Calculated properties

| Compound | Symmetry | System | Functional | Remark | ω_max(Γ) [cm-1] | observed |
|---|---|---|---|---|---|---|
| PdCdInZn | P4mm | - | MACE-MPA-0 (machine-learned potential) | without LO-TO splitting | 168 | - |
| Lu2Si2O7 | C2/m | fixed Sc2Si2O7 cell | PET-OMat-S+D3(BJ) (machine-learned potential) | without LO-TO splitting | 1156 | - |
| Ni3Pd | P-3m1 | - | EAM (force field) | without LO-TO splitting | 302 | - |
| SnSi3O8 | C2 | - | SevenNet-0 (machine-learned potential) | without LO-TO splitting | 1143 | - |
| BaSrHf2S6 | P-6m2 | - | SevenNet-l3i5 (machine-learned potential) | without LO-TO splitting | 370 | - |
| Pb3ZrTi2O9 | P4mm | - | SevenNet-0 (machine-learned potential) | without LO-TO splitting | 865 | - |
| Mg3ZnSe4 | Cmmm | - | PBE+D3 | without LO-TO splitting | 325 | - |
| V6SiGe | P-6m2 | - | PET-OMAD-S (machine-learned potential) | without LO-TO splitting | 367 | - |
| GaAl2AsSb2 | P3m1 | biaxially strained by -1.5% in the (0001) plane | DFT (LDA) | without LO-TO splitting | 365 | - |
| Sc2BN3 | P4/mmm | - | DFT-PBEsol | without LO-TO splitting | 926 | - |
| B2 RuAl | - | +0.8% [001] uniaxial strain | DFT-PBEsol | without LO-TO splitting | 323 | - |
| MoSTe | R3m | -0.8% biaxial strain in the (0001) plane | PET-MAD-S 1.6+D3(BJ) (machine-learned potential) | without LO-TO splitting | 392 | - |
| InScSTe2 | - | two-dimensional crystal | PET-OMAD-S (machine-learned potential) | without LO-TO splitting | 276 | - |
| HgHfCO | P3m1 | - | DFT-PBEsol | without LO-TO splitting | 637 | - |
| LuAg2NiO4 | C2/m | - | SevenNet-0 (machine-learned potential) | without LO-TO splitting | 605 | - |
| ceria (CeO2) | Fm-3m | biaxially strained by -2% in the (111) plane | DFT-PBEsol | without LO-TO splitting | 446 | unstrained CeO2 (fluorite, Fm-3m): highest zone-centre phonon = 465 cm⁻¹ |
| Mn3Co2O5 | R-3m | - | rigid-ion Morse (force field) | without LO-TO splitting | 636 | - |
| InGaS2 | P-3m1 | - | PET-OMAD-S+D3(BJ) (machine-learned potential) | without LO-TO splitting | 332 | - |
| SrPbZrTiO6 | Pmm2 | - | DFT-PBEsol | without LO-TO splitting | 785 | - |
| NiRu3Al3 | Cm | - | PET-OMat-S (machine-learned potential) | without LO-TO splitting | 380 | - |
| Hg2SeTe | P-4m2 | fixed Cd2SeTe cell | DFT (LDA) | without LO-TO splitting | 164 | - |
| InGa3Sb4 | P3m1 | - | DFT-PBE | without LO-TO splitting | 230 | - |
| rhombohedral KNbO3 | R3m | -0.5% uniaxial strain along [11-20] | DFT-PBE | without LO-TO splitting | 591 | unstrained KNbO3 (R3m): highest zone-centre phonon = 600 cm⁻¹ (A1(TO) frequency) |
| zinc-blende CdTe | F-43m | +2.4% biaxial strain in the (001) plane | PET-OMAD-S (machine-learned potential) | without LO-TO splitting | 140 | unstrained CdTe (F-43m): highest zone-centre phonon = 141 cm⁻¹ (Raman scattering) |